Relaxed structures from a DFT study of interstitial Ni in InN (P63mc)

They can include metastable forms and reference structures, such as a clean host or a free molecule. Learned potentials proposed many of the starting structures, and made any amorphous part.

A periodic cell (In36N36Ni), relaxed in r2SCAN with forces of up to 0.31 eV/Å left:
73
Lattice="10.6423 0 0 5.3212 9.2165 0 0 0 11.4437" pbc="T T T"
Ni 15.907 9.206 1.786
N 10.66 2.018 2.148
N 3.576 2.06 2.131
N 7.065 2.067 2.128
N 5.326 5.082 2.13
N 8.873 5.119 2.142
N 12.426 5.119 2.14
N 7.072 8.21 2.131
N 10.649 8.195 2.141
N 14.209 8.19 2.136
In 5.323 1.019 2.836
In 3.549 4.095 2.834
In 7.105 4.099 2.835
In 10.65 4.097 2.818
In 8.87 7.17 2.816
In 12.416 7.163 2.822
In 1.887 1.08 2.945
In 8.752 1.106 2.959
In 5.339 7.028 2.957
N 5.33 1.025 5.002
N 3.558 4.097 5.001
N 7.106 4.098 5.003
N 10.654 4.095 4.987
N 8.879 7.171 4.986
N 12.428 7.171 4.99
N 1.802 1.032 5.073
N 8.857 1.038 5.085
N 5.335 7.149 5.085
In 3.583 2.064 5.731
In 7.075 2.068 5.735
In 10.655 2.065 5.711
In 5.332 5.089 5.732
In 8.883 5.124 5.686
In 12.425 5.122 5.689
In 7.122 8.187 5.716
In 10.653 8.192 5.689
In 14.189 8.187 5.712
N 3.562 2.053 7.882
N 7.081 2.054 7.884
N 10.644 2.052 7.867
N 5.322 5.099 7.881
N 8.871 5.117 7.856
N 12.418 5.116 7.858
N 7.104 8.188 7.872
N 10.643 8.19 7.858
N 14.183 8.187 7.87
In 1.78 1.027 8.531
In 8.864 1.026 8.526
In 5.322 7.158 8.522
In 5.321 1.014 8.572
In 3.543 4.096 8.572
In 7.102 4.098 8.572
In 10.643 4.097 8.558
In 8.874 7.162 8.559
In 12.41 7.162 8.555
N 1.798 1.041 10.687
N 5.327 1.025 10.736
N 8.856 1.037 10.681
N 3.553 4.1 10.736
N 7.103 4.1 10.735
N 10.647 4.096 10.728
N 5.326 7.147 10.674
N 8.871 7.173 10.727
N 12.417 7.168 10.725
In 10.648 2.035 11.377
In 3.553 2.05 11.402
In 7.105 2.05 11.4
In 5.329 5.129 11.401
In 8.874 5.125 11.415
In 12.423 5.121 11.414
In 7.084 8.206 11.369
In 10.646 8.196 11.414
In 14.204 8.199 11.357

A periodic cell (In36N36Ni, charge +4), relaxed in HSE06 with forces of up to 0.15 eV/Å left:
73
Lattice="10.6423 0 0 5.3212 9.2165 0 0 0 11.4437" pbc="T T T"
Ni 5.321 9.207 1.653
N 10.649 1.916 2.113
N 3.587 2.069 2.131
N 7.06 2.07 2.132
N 5.324 5.075 2.134
N 8.866 5.116 2.143
N 12.42 5.115 2.141
N 10.643 8.196 2.14
N 6.989 8.261 2.113
N 14.297 8.253 2.116
In 5.324 1.024 2.843
In 3.551 4.092 2.844
In 7.097 4.093 2.846
In 10.645 4.089 2.822
In 8.867 7.169 2.822
In 12.419 7.166 2.822
In 1.936 1.117 2.992
In 8.711 1.116 2.994
In 5.322 6.979 2.997
N 5.33 1.031 5.009
N 3.56 4.097 5.01
N 7.099 4.096 5.013
N 10.651 4.086 4.98
N 8.866 7.177 4.979
N 12.435 7.177 4.978
N 1.798 1.035 5.094
N 8.86 1.036 5.094
N 5.33 7.151 5.096
In 3.586 2.066 5.745
In 7.072 2.065 5.748
In 10.65 2.064 5.729
In 8.877 5.122 5.674
In 12.425 5.122 5.674
In 7.116 8.187 5.731
In 10.651 8.193 5.673
In 14.184 8.187 5.73
In 5.329 5.087 5.75
N 8.869 5.117 7.844
N 12.421 5.116 7.844
N 10.645 8.194 7.843
N 3.563 2.054 7.895
N 7.087 2.054 7.898
N 10.645 2.055 7.887
N 5.324 5.105 7.9
N 7.105 8.186 7.89
N 14.185 8.186 7.889
In 1.779 1.023 8.543
In 8.863 1.021 8.545
In 10.642 4.108 8.541
In 5.319 7.157 8.547
In 8.883 7.154 8.539
In 12.397 7.153 8.537
In 5.319 1.008 8.577
In 3.537 4.094 8.579
In 7.101 4.094 8.58
N 1.786 1.031 10.709
N 5.328 1.025 10.735
N 8.871 1.029 10.713
N 3.552 4.101 10.737
N 7.101 4.1 10.737
N 10.647 4.132 10.71
N 5.328 7.17 10.716
N 8.904 7.153 10.71
N 12.391 7.153 10.707
In 10.652 2.104 11.301
In 7.151 8.172 11.299
In 14.146 8.168 11.298
In 3.557 2.053 11.405
In 7.103 2.051 11.407
In 5.329 5.127 11.407
In 8.87 5.12 11.416
In 12.429 5.121 11.414
In 10.65 8.201 11.413

A periodic cell (In36N36Ni, charge +4, net moment 4 μB), relaxed in HSE06:
73
Lattice="10.6423 0 0 5.3212 9.2165 0 0 0 11.4437" pbc="T T T"
Ni 5.316 9.208 1.603
N 10.646 1.911 2.115
N 3.584 2.067 2.137
N 7.062 2.068 2.137
N 5.324 5.077 2.137
N 8.865 5.116 2.142
N 12.421 5.115 2.142
N 10.642 8.196 2.141
N 6.981 8.261 2.113
N 14.303 8.256 2.115
In 5.323 1.025 2.846
In 3.551 4.091 2.847
In 7.096 4.092 2.848
In 10.643 4.091 2.824
In 8.866 7.167 2.824
In 12.415 7.165 2.827
In 1.924 1.109 2.987
In 8.72 1.108 2.989
In 5.32 6.989 2.991
N 5.33 1.032 5.012
N 3.56 4.097 5.012
N 7.099 4.097 5.014
N 10.65 4.084 4.981
N 8.865 7.177 4.98
N 12.435 7.177 4.981
N 1.797 1.034 5.092
N 8.861 1.035 5.093
N 5.33 7.153 5.093
In 3.583 2.065 5.744
In 7.074 2.065 5.746
In 10.649 2.063 5.73
In 5.329 5.089 5.747
In 8.876 5.122 5.675
In 12.426 5.121 5.675
In 7.114 8.187 5.73
In 10.649 8.195 5.674
In 14.185 8.188 5.732
N 8.87 5.117 7.843
N 12.423 5.116 7.843
N 10.646 8.195 7.843
N 3.564 2.054 7.896
N 7.09 2.054 7.898
N 10.647 2.054 7.891
N 5.326 5.106 7.897
N 7.106 8.187 7.891
N 14.187 8.187 7.893
In 1.78 1.022 8.547
In 8.865 1.021 8.548
In 10.643 4.111 8.536
In 5.32 7.156 8.55
In 8.885 7.154 8.534
In 12.397 7.153 8.533
In 5.322 1.008 8.579
In 3.538 4.095 8.58
In 7.103 4.095 8.581
N 1.785 1.031 10.717
N 5.329 1.025 10.737
N 8.874 1.028 10.721
N 3.553 4.1 10.737
N 7.102 4.099 10.738
N 10.648 4.135 10.705
N 5.327 7.171 10.721
N 8.905 7.153 10.705
N 12.389 7.151 10.704
In 10.653 2.116 11.301
In 7.157 8.168 11.297
In 14.138 8.162 11.293
In 3.56 2.054 11.413
In 7.101 2.053 11.415
In 5.33 5.125 11.412
In 8.871 5.121 11.416
In 12.43 5.121 11.415
In 10.649 8.201 11.414

A periodic cell (In36N36Ni, charge +1, net moment 1 μB), relaxed in DD-RSH-CAM with forces of up to 0.12 eV/Å left:
73
Lattice="10.6423 0 0 5.3212 9.2165 0 0 0 11.4437" pbc="T T T"
Ni 10.658 0.034 1.672
N 10.642 2.017 2.122
N 3.581 2.063 2.138
N 7.065 2.062 2.136
N 5.323 5.08 2.135
N 8.865 5.114 2.139
N 12.419 5.114 2.141
N 7.066 8.202 2.131
N 10.643 8.189 2.143
N 14.227 8.203 2.14
In 5.323 1.018 2.842
In 3.548 4.096 2.842
In 7.097 4.094 2.842
In 10.64 4.096 2.823
In 8.867 7.16 2.823
In 12.419 7.163 2.825
In 1.909 1.09 2.971
In 8.737 1.082 2.961
In 5.318 7.025 2.952
N 5.328 1.028 5.008
N 3.557 4.097 5.008
N 7.1 4.097 5.007
N 10.65 4.093 4.989
N 8.872 7.174 4.989
N 12.429 7.174 4.99
N 1.796 1.035 5.082
N 8.861 1.035 5.077
N 5.33 7.154 5.072
In 3.582 2.066 5.742
In 7.077 2.065 5.738
In 10.648 2.066 5.723
In 5.328 5.096 5.735
In 8.874 5.123 5.684
In 12.424 5.123 5.686
In 7.114 8.185 5.723
In 10.65 8.195 5.687
In 14.187 8.187 5.722
N 3.558 2.049 7.892
N 7.085 2.049 7.889
N 10.643 2.051 7.882
N 5.321 5.104 7.887
N 8.866 5.116 7.851
N 12.42 5.117 7.854
N 7.1 8.185 7.88
N 10.644 8.191 7.855
N 14.186 8.185 7.88
In 1.779 1.022 8.543
In 8.863 1.022 8.542
In 10.643 4.109 8.537
In 5.322 7.157 8.543
In 8.881 7.159 8.541
In 12.407 7.16 8.545
In 5.322 1.013 8.572
In 3.542 4.096 8.57
In 7.101 4.096 8.568
N 1.788 1.03 10.713
N 5.328 1.022 10.739
N 8.866 1.032 10.709
N 3.551 4.098 10.737
N 7.105 4.098 10.735
N 10.65 4.127 10.709
N 5.329 7.156 10.709
N 8.895 7.16 10.713
N 12.412 7.165 10.718
In 10.647 2.092 11.326
In 7.129 8.175 11.339
In 14.178 8.181 11.35
In 3.554 2.05 11.406
In 7.1 2.051 11.405
In 5.328 5.118 11.405
In 8.872 5.123 11.411
In 12.427 5.125 11.412
In 10.651 8.196 11.414

A periodic cell (In36N36Ni, charge +4), relaxed in DD-RSH-CAM with forces of up to 0.17 eV/Å left:
73
Lattice="10.6423 0 0 5.3212 9.2165 0 0 0 11.4437" pbc="T T T"
Ni 5.327 9.211 1.794
N 10.631 1.912 2.107
N 3.589 2.07 2.123
N 7.047 2.074 2.123
N 5.321 5.063 2.122
N 8.863 5.115 2.137
N 12.42 5.116 2.14
N 6.974 8.247 2.109
N 10.643 8.195 2.141
N 14.309 8.263 2.11
In 5.32 1.024 2.841
In 3.549 4.09 2.841
In 7.094 4.091 2.841
In 10.64 4.089 2.816
In 8.865 7.165 2.817
In 12.418 7.166 2.82
In 1.954 1.123 3.002
In 8.683 1.121 2.999
In 5.315 6.951 3.003
N 5.33 1.031 5.006
N 3.561 4.096 5.007
N 7.099 4.096 5.007
N 10.652 4.086 4.974
N 8.868 7.177 4.975
N 12.439 7.179 4.976
N 1.802 1.036 5.099
N 8.859 1.038 5.098
N 5.331 7.148 5.1
In 3.591 2.07 5.749
In 7.073 2.07 5.749
In 10.653 2.068 5.726
In 8.88 5.123 5.671
In 12.429 5.125 5.671
In 7.121 8.186 5.727
In 10.655 8.196 5.673
In 14.188 8.189 5.729
In 5.333 5.085 5.751
N 8.871 5.12 7.841
N 12.419 5.122 7.841
N 10.645 8.193 7.842
N 3.561 2.055 7.896
N 7.085 2.055 7.896
N 10.645 2.058 7.883
N 5.324 5.107 7.896
N 7.105 8.189 7.884
N 14.185 8.189 7.885
In 1.779 1.024 8.543
In 8.863 1.025 8.54
In 10.643 4.11 8.542
In 5.321 7.16 8.541
In 8.883 7.158 8.542
In 12.402 7.158 8.542
In 5.321 1.01 8.573
In 3.537 4.098 8.574
In 7.104 4.098 8.575
N 1.785 1.026 10.709
N 5.327 1.018 10.73
N 8.867 1.028 10.703
N 3.548 4.098 10.731
N 7.103 4.097 10.732
N 10.648 4.122 10.712
N 5.326 7.162 10.705
N 8.897 7.154 10.713
N 12.401 7.156 10.712
In 10.649 2.089 11.31
In 7.136 8.174 11.308
In 14.166 8.179 11.307
In 3.56 2.053 11.401
In 7.103 2.052 11.401
In 5.331 5.125 11.4
In 8.875 5.121 11.413
In 12.431 5.124 11.414
In 10.654 8.199 11.414

A periodic cell (In36N36Ni, charge +4, net moment 2 μB), relaxed in DD-RSH-CAM with forces of up to 0.17 eV/Å left:
73
Lattice="10.6423 0 0 5.3212 9.2165 0 0 0 11.4437" pbc="T T T"
Ni 15.957 9.207 1.407
N 10.648 1.921 2.118
N 3.581 2.064 2.148
N 7.068 2.064 2.148
N 5.325 5.083 2.15
N 8.866 5.115 2.15
N 12.42 5.114 2.149
N 10.643 8.195 2.147
N 14.289 8.247 2.117
N 6.991 8.257 2.115
In 5.325 1.025 2.849
In 3.553 4.091 2.849
In 10.644 4.077 2.817
In 8.854 7.175 2.817
In 12.429 7.172 2.818
In 7.095 4.091 2.851
In 1.905 1.097 2.976
In 8.74 1.095 2.982
In 5.32 7.014 2.983
N 5.331 1.036 5.017
N 3.564 4.096 5.018
N 7.096 4.096 5.021
N 10.651 4.08 4.981
N 8.861 7.181 4.981
N 12.439 7.18 4.981
N 1.794 1.033 5.093
N 8.865 1.033 5.096
N 5.33 7.158 5.096
In 3.579 2.063 5.745
In 7.079 2.063 5.747
In 10.65 2.061 5.738
In 5.329 5.095 5.75
In 8.876 5.122 5.661
In 12.426 5.121 5.662
In 7.112 8.19 5.739
In 10.649 8.195 5.661
In 14.186 8.189 5.739
N 8.866 5.115 7.832
N 12.427 5.114 7.833
N 10.645 8.201 7.832
N 3.56 2.052 7.903
N 7.094 2.05 7.907
N 10.646 2.054 7.905
N 5.325 5.113 7.908
N 7.104 8.188 7.906
N 14.186 8.187 7.907
In 10.64 4.118 8.523
In 8.89 7.149 8.52
In 12.387 7.148 8.518
In 1.778 1.023 8.561
In 5.32 1.01 8.582
In 8.866 1.02 8.565
In 3.538 4.093 8.584
In 7.1 4.093 8.585
In 5.319 7.16 8.568
N 1.768 1.021 10.747
N 5.33 1.028 10.744
N 3.556 4.101 10.745
N 7.101 4.099 10.745
N 10.648 4.17 10.689
N 8.936 7.134 10.688
N 12.359 7.134 10.687
N 8.896 1.017 10.757
N 5.328 7.196 10.758
In 10.655 2.173 11.286
In 7.21 8.139 11.283
In 14.084 8.131 11.282
In 7.104 2.05 11.427
In 3.555 2.05 11.425
In 5.329 5.128 11.426
In 8.866 5.117 11.426
In 12.432 5.116 11.426
In 10.648 8.204 11.424

A periodic cell (In36N36Ni), relaxed in DD-RSH-CAM with forces of up to 0.13 eV/Å left:
73
Lattice="10.6423 0 0 5.3212 9.2165 0 0 0 11.4437" pbc="T T T"
Ni 0.527 0.297 1.875
N 10.51 2.047 2.047
N 7.037 8.068 2.048
N 3.697 2.13 2.145
N 7.101 2.056 2.138
N 5.333 5.118 2.138
N 8.869 5.116 2.136
N 12.398 5.083 2.144
N 10.606 8.191 2.142
N 14.134 8.157 2.147
In 5.39 1.015 2.84
In 7.096 4.095 2.824
In 10.62 4.059 2.806
In 3.576 4.154 2.84
In 12.363 7.133 2.825
In 8.833 7.161 2.807
In 8.804 1.004 2.879
In 5.276 7.117 2.878
In 2.13 1.223 3.162
N 5.348 1.027 5.01
N 8.872 1.021 5.036
N 3.566 4.115 5.012
N 7.103 4.099 4.996
N 10.65 4.082 4.98
N 5.323 7.172 5.035
N 8.864 7.178 4.98
N 12.403 7.158 4.995
N 1.87 1.076 5.232
In 7.112 2.061 5.715
In 10.638 2.057 5.719
In 5.342 5.127 5.714
In 8.878 5.123 5.67
In 12.419 5.115 5.69
In 7.103 8.181 5.716
In 10.642 8.195 5.691
In 14.175 8.182 5.692
In 3.667 2.116 5.815
N 8.869 5.117 7.838
N 14.176 8.181 7.849
N 3.596 2.074 7.938
N 7.093 2.053 7.872
N 10.636 2.051 7.874
N 5.328 5.112 7.87
N 12.423 5.116 7.859
N 7.098 8.181 7.87
N 10.645 8.196 7.859
In 1.793 1.032 8.505
In 8.861 1.01 8.534
In 10.642 4.106 8.538
In 5.308 7.165 8.532
In 8.879 7.16 8.537
In 5.346 1.014 8.595
In 3.554 4.119 8.595
In 7.102 4.098 8.56
In 12.411 7.162 8.556
N 1.803 1.043 10.654
N 8.857 1.015 10.685
N 7.103 4.1 10.728
N 10.648 4.122 10.699
N 5.308 7.162 10.682
N 8.893 7.161 10.698
N 12.42 7.17 10.726
N 5.334 1.026 10.755
N 3.557 4.105 10.756
In 10.641 2.065 11.313
In 7.107 8.184 11.314
In 3.546 2.046 11.414
In 7.116 2.051 11.415
In 5.335 5.138 11.414
In 8.874 5.124 11.41
In 12.421 5.125 11.415
In 10.649 8.193 11.413
In 14.198 8.196 11.413

A periodic cell (In36N36Ni, net moment 2 μB), relaxed in DD-RSH-CAM with forces of up to 0.27 eV/Å left:
73
Lattice="10.6423 0 0 5.3212 9.2165 0 0 0 11.4437" pbc="T T T"
Ni 0.038 0.025 1.649
N 10.657 2.03 2.122
N 3.587 2.068 2.142
N 7.08 2.07 2.138
N 5.335 5.092 2.137
N 8.879 5.125 2.142
N 12.435 5.129 2.144
N 7.086 8.213 2.125
N 10.662 8.199 2.144
N 14.252 8.224 2.152
In 5.331 1.027 2.842
In 3.558 4.099 2.841
In 7.109 4.102 2.842
In 10.654 4.104 2.82
In 8.881 7.172 2.82
In 12.434 7.175 2.827
In 1.897 1.091 2.961
In 8.765 1.095 2.957
In 5.337 7.04 2.955
N 5.337 1.034 5.007
N 3.566 4.102 5.007
N 7.111 4.103 5.007
N 10.661 4.101 4.988
N 8.884 7.18 4.987
N 12.443 7.182 4.989
N 1.803 1.039 5.08
N 8.871 1.044 5.077
N 5.342 7.156 5.076
In 3.59 2.071 5.739
In 7.086 2.071 5.738
In 10.66 2.073 5.721
In 5.339 5.098 5.737
In 8.887 5.13 5.683
In 12.436 5.131 5.684
In 7.127 8.192 5.72
In 10.663 8.201 5.685
In 14.201 8.196 5.719
N 3.567 2.056 7.89
N 7.092 2.058 7.888
N 10.653 2.061 7.882
N 5.332 5.107 7.887
N 8.878 5.123 7.85
N 12.434 5.127 7.853
N 7.114 8.19 7.881
N 10.66 8.199 7.854
N 14.2 8.195 7.876
In 1.787 1.028 8.54
In 8.871 1.031 8.538
In 10.655 4.118 8.538
In 5.332 7.16 8.537
In 8.896 7.164 8.54
In 12.424 7.169 8.55
In 5.331 1.02 8.575
In 3.552 4.101 8.575
In 7.112 4.102 8.57
N 1.789 1.031 10.711
N 5.332 1.031 10.741
N 8.869 1.04 10.702
N 3.56 4.099 10.741
N 7.113 4.104 10.736
N 10.661 4.135 10.709
N 5.337 7.156 10.7
N 8.911 7.164 10.71
N 12.429 7.174 10.724
In 10.649 2.096 11.328
In 7.139 8.173 11.331
In 3.552 2.049 11.415
In 7.108 2.056 11.409
In 5.337 5.125 11.408
In 8.883 5.128 11.416
In 12.439 5.132 11.417
In 10.664 8.204 11.418
In 14.199 8.194 11.359

A periodic cell (In36N36Ni, charge +4, net moment 4 μB), relaxed in DD-RSH-CAM with forces of up to 0.15 eV/Å left:
73
Lattice="10.6423 0 0 5.3212 9.2165 0 0 0 11.4437" pbc="T T T"
Ni 5.316 9.206 1.411
N 10.644 1.92 2.117
N 3.578 2.063 2.148
N 7.065 2.064 2.149
N 5.323 5.082 2.15
N 8.865 5.114 2.147
N 12.42 5.114 2.147
N 10.642 8.194 2.146
N 14.29 8.249 2.117
N 6.994 8.252 2.115
In 5.323 1.025 2.849
In 10.644 4.075 2.818
In 8.855 7.173 2.82
In 12.428 7.171 2.822
In 3.552 4.09 2.851
In 7.094 4.09 2.851
In 1.905 1.094 2.977
In 8.738 1.092 2.979
In 5.32 7.013 2.982
N 5.33 1.036 5.018
N 3.564 4.097 5.019
N 7.097 4.097 5.021
N 10.651 4.08 4.982
N 8.862 7.18 4.983
N 12.44 7.18 4.984
N 1.793 1.033 5.092
N 8.865 1.034 5.093
N 5.33 7.159 5.094
In 3.577 2.063 5.745
In 7.079 2.063 5.746
In 10.649 2.06 5.737
In 5.329 5.098 5.748
In 8.877 5.123 5.663
In 12.426 5.122 5.664
In 7.112 8.19 5.738
In 10.649 8.196 5.663
In 14.187 8.19 5.74
N 8.867 5.115 7.833
N 12.427 5.115 7.834
N 10.646 8.201 7.833
N 3.562 2.053 7.903
N 7.095 2.053 7.905
N 10.647 2.054 7.904
N 5.327 5.114 7.906
N 7.106 8.188 7.906
N 14.188 8.187 7.908
In 10.642 4.117 8.52
In 12.389 7.149 8.517
In 8.891 7.15 8.518
In 1.779 1.022 8.564
In 5.321 1.009 8.583
In 8.866 1.02 8.565
In 3.539 4.094 8.584
In 7.101 4.093 8.585
In 5.319 7.162 8.57
N 1.77 1.022 10.748
N 5.329 1.026 10.743
N 3.555 4.101 10.743
N 7.1 4.099 10.743
N 10.647 4.164 10.687
N 8.933 7.136 10.686
N 12.362 7.135 10.686
N 8.891 1.019 10.754
N 5.328 7.194 10.758
In 10.653 2.168 11.288
In 7.208 8.141 11.286
In 14.087 8.135 11.282
In 3.557 2.053 11.426
In 7.102 2.051 11.428
In 5.33 5.128 11.426
In 8.868 5.118 11.423
In 12.431 5.117 11.424
In 10.649 8.203 11.423

A periodic cell (In36N36Ni, charge +2, net moment 2 μB), relaxed in HSE06 with forces of up to 0.12 eV/Å left:
73
Lattice="10.6423 0 0 5.3212 9.2165 0 0 0 11.4437" pbc="T T T"
Ni 5.313 9.202 1.521
N 10.648 1.896 2.108
N 3.58 2.063 2.141
N 7.067 2.064 2.142
N 5.325 5.082 2.142
N 8.867 5.114 2.142
N 12.421 5.113 2.141
N 10.643 8.194 2.141
N 6.973 8.265 2.111
N 14.309 8.258 2.11
In 10.642 4.093 2.828
In 8.872 7.162 2.827
In 12.411 7.16 2.83
In 5.322 1.026 2.854
In 3.553 4.091 2.855
In 7.093 4.091 2.857
In 1.91 1.098 2.983
In 8.733 1.098 2.986
In 5.323 7.007 2.987
N 5.329 1.032 5.012
N 3.56 4.098 5.013
N 7.097 4.097 5.015
N 10.649 4.085 4.976
N 8.862 7.178 4.976
N 12.434 7.178 4.978
N 1.793 1.035 5.09
N 8.862 1.034 5.09
N 5.328 7.156 5.091
In 3.582 2.067 5.748
In 10.65 2.064 5.74
In 8.873 5.122 5.683
In 12.427 5.121 5.683
In 7.113 8.191 5.74
In 10.649 8.201 5.682
In 14.186 8.19 5.741
In 7.075 2.067 5.751
In 5.328 5.093 5.753
N 8.867 5.115 7.846
N 12.421 5.114 7.845
N 10.642 8.195 7.845
N 3.558 2.051 7.897
N 7.088 2.051 7.9
N 10.644 2.052 7.897
N 5.323 5.111 7.903
N 7.102 8.187 7.897
N 14.185 8.186 7.899
In 1.785 1.027 8.544
In 8.862 1.027 8.548
In 10.643 4.115 8.53
In 5.323 7.159 8.55
In 8.889 7.154 8.529
In 12.396 7.153 8.526
In 5.322 1.016 8.573
In 3.544 4.097 8.573
In 7.101 4.097 8.573
N 1.787 1.028 10.728
N 5.331 1.025 10.74
N 8.878 1.025 10.735
N 3.556 4.101 10.74
N 7.103 4.099 10.741
N 10.649 4.141 10.708
N 8.916 7.146 10.706
N 12.381 7.145 10.703
N 5.33 7.177 10.74
In 10.655 2.121 11.289
In 7.172 8.163 11.288
In 14.125 8.156 11.282
In 3.562 2.055 11.414
In 7.101 2.054 11.415
In 5.33 5.122 11.416
In 8.868 5.116 11.412
In 12.432 5.116 11.411
In 10.649 8.206 11.411

A periodic cell (In36N36Ni, charge +2, atomic moments summing to 1.8 μB), relaxed in r2SCAN:
73
Lattice="10.6423 0 0 5.3212 9.2165 0 0 0 11.4437" pbc="T T T"
Ni 5.316 9.208 1.643
N 10.648 1.91 2.115
N 3.582 2.064 2.126
N 7.064 2.066 2.126
N 5.325 5.079 2.125
N 8.867 5.114 2.139
N 12.421 5.112 2.138
N 10.644 8.194 2.138
N 6.984 8.259 2.117
N 14.3 8.253 2.119
In 5.322 1.026 2.844
In 3.553 4.091 2.845
In 7.094 4.093 2.846
In 10.642 4.087 2.826
In 8.866 7.165 2.825
In 12.416 7.163 2.828
In 1.926 1.107 2.994
In 8.717 1.108 2.996
In 5.323 6.99 2.997
N 5.329 1.031 5.003
N 3.559 4.097 5.004
N 7.099 4.098 5.006
N 10.65 4.088 4.979
N 8.864 7.179 4.978
N 12.434 7.177 4.979
N 1.793 1.035 5.098
N 8.862 1.036 5.098
N 5.328 7.154 5.099
In 3.586 2.07 5.75
In 10.65 2.07 5.741
In 8.874 5.123 5.68
In 12.427 5.122 5.68
In 7.116 8.189 5.741
In 10.649 8.2 5.68
In 14.184 8.189 5.741
In 7.07 2.071 5.751
In 5.329 5.086 5.753
N 8.868 5.116 7.846
N 12.419 5.115 7.845
N 10.642 8.192 7.845
N 3.561 2.052 7.895
N 7.083 2.053 7.897
N 10.643 2.053 7.896
N 5.322 5.103 7.898
N 7.102 8.185 7.896
N 14.184 8.185 7.896
In 1.785 1.028 8.539
In 8.859 1.027 8.54
In 10.643 4.113 8.537
In 5.322 7.154 8.541
In 8.886 7.155 8.537
In 12.399 7.155 8.535
In 5.322 1.012 8.571
In 3.54 4.098 8.572
In 7.104 4.098 8.572
N 1.794 1.032 10.711
N 5.331 1.023 10.736
N 8.869 1.031 10.713
N 3.554 4.101 10.736
N 7.105 4.1 10.737
N 10.65 4.122 10.717
N 5.33 7.163 10.715
N 8.899 7.156 10.716
N 12.4 7.156 10.715
In 10.653 2.085 11.3
In 7.138 8.179 11.3
In 14.162 8.175 11.296
In 3.56 2.054 11.397
In 7.101 2.053 11.398
In 5.33 5.122 11.398
In 8.87 5.118 11.411
In 12.431 5.118 11.408
In 10.65 8.203 11.408

A periodic cell (In36N36Ni, charge +2, net moment 2 μB), relaxed in DD-RSH-CAM with forces of up to 0.10 eV/Å left:
73
Lattice="10.6423 0 0 5.3212 9.2165 0 0 0 11.4437" pbc="T T T"
Ni 5.316 9.208 1.388
N 10.647 1.918 2.112
N 3.576 2.061 2.147
N 7.07 2.061 2.148
N 5.324 5.085 2.147
N 8.865 5.114 2.147
N 12.421 5.114 2.147
N 10.643 8.194 2.147
N 14.295 8.249 2.113
N 6.989 8.255 2.112
In 10.643 4.076 2.82
In 8.855 7.173 2.82
In 12.429 7.172 2.821
In 5.322 1.027 2.854
In 3.553 4.09 2.855
In 7.092 4.091 2.857
In 1.901 1.093 2.982
In 8.742 1.093 2.985
In 5.321 7.018 2.985
N 5.329 1.036 5.015
N 3.563 4.096 5.016
N 7.096 4.096 5.018
N 10.65 4.081 4.979
N 8.859 7.181 4.979
N 12.44 7.181 4.979
N 1.792 1.034 5.096
N 8.865 1.034 5.097
N 5.329 7.158 5.097
In 10.65 2.065 5.747
In 8.873 5.123 5.667
In 12.427 5.122 5.667
In 7.113 8.19 5.746
In 10.649 8.2 5.666
In 14.187 8.19 5.748
In 3.58 2.066 5.753
In 7.077 2.066 5.755
In 5.329 5.094 5.757
N 8.862 5.113 7.835
N 12.425 5.112 7.834
N 10.642 8.198 7.834
N 3.555 2.049 7.907
N 7.09 2.049 7.91
N 10.643 2.052 7.912
N 5.323 5.111 7.912
N 7.102 8.186 7.912
N 14.184 8.185 7.914
In 10.643 4.125 8.512
In 8.897 7.15 8.512
In 12.388 7.149 8.51
In 1.782 1.026 8.556
In 5.322 1.013 8.575
In 8.864 1.026 8.56
In 3.542 4.098 8.575
In 7.103 4.098 8.576
In 5.323 7.159 8.56
N 5.331 1.026 10.745
N 3.556 4.1 10.745
N 7.103 4.098 10.745
N 10.649 4.17 10.69
N 8.938 7.133 10.69
N 12.359 7.132 10.688
N 1.768 1.018 10.755
N 8.897 1.015 10.761
N 5.33 7.196 10.763
In 10.654 2.172 11.276
In 7.212 8.138 11.275
In 14.086 8.131 11.271
In 3.557 2.052 11.423
In 7.104 2.051 11.424
In 5.33 5.124 11.424
In 8.865 5.116 11.423
In 12.434 5.115 11.423
In 10.649 8.207 11.422

A periodic cell (In36N36Ni, charge +2, atomic moments summing to 1.8 μB), relaxed in r2SCAN with forces of up to 0.38 eV/Å left:
73
Lattice="10.6423 0 0 5.3212 9.2165 0 0 0 11.4437" pbc="T T T"
Ni 5.315 9.207 1.404
N 10.648 1.915 2.11
N 3.572 2.059 2.146
N 7.074 2.06 2.147
N 5.324 5.09 2.146
N 8.867 5.115 2.147
N 12.421 5.112 2.145
N 10.643 8.194 2.145
N 14.296 8.249 2.112
N 6.986 8.257 2.113
In 10.641 4.075 2.826
In 8.855 7.172 2.825
In 12.425 7.169 2.828
In 5.322 1.03 2.854
In 3.555 4.09 2.854
In 7.092 4.091 2.856
In 1.888 1.086 2.973
In 8.756 1.086 2.974
In 5.322 7.034 2.975
N 5.329 1.035 5.013
N 3.562 4.096 5.014
N 7.096 4.096 5.016
N 10.65 4.083 4.982
N 8.861 7.18 4.98
N 12.437 7.179 4.982
N 1.79 1.032 5.091
N 8.867 1.033 5.09
N 5.328 7.159 5.091
In 3.578 2.065 5.748
In 10.65 2.062 5.744
In 8.873 5.122 5.672
In 12.428 5.121 5.672
In 7.111 8.191 5.744
In 10.649 8.203 5.671
In 14.188 8.191 5.745
In 7.079 2.066 5.751
In 5.329 5.096 5.752
N 8.864 5.114 7.839
N 12.423 5.112 7.838
N 10.642 8.197 7.837
N 3.557 2.05 7.903
N 7.089 2.05 7.905
N 10.644 2.051 7.908
N 5.323 5.11 7.907
N 7.102 8.186 7.908
N 14.185 8.186 7.911
In 10.643 4.12 8.52
In 8.894 7.151 8.52
In 12.391 7.151 8.517
In 1.784 1.026 8.554
In 5.323 1.014 8.575
In 8.863 1.026 8.558
In 3.542 4.097 8.575
In 7.103 4.097 8.576
In 5.323 7.158 8.558
N 1.784 1.026 10.745
N 5.331 1.024 10.743
N 3.555 4.101 10.743
N 7.104 4.1 10.744
N 10.649 4.146 10.701
N 8.919 7.143 10.7
N 12.379 7.144 10.698
N 8.88 1.024 10.753
N 5.33 7.179 10.755
In 10.655 2.132 11.29
In 7.18 8.157 11.291
In 14.119 8.15 11.285
In 3.563 2.056 11.422
In 7.099 2.055 11.424
In 5.33 5.119 11.424
In 8.868 5.117 11.422
In 12.432 5.116 11.419
In 10.649 8.206 11.418
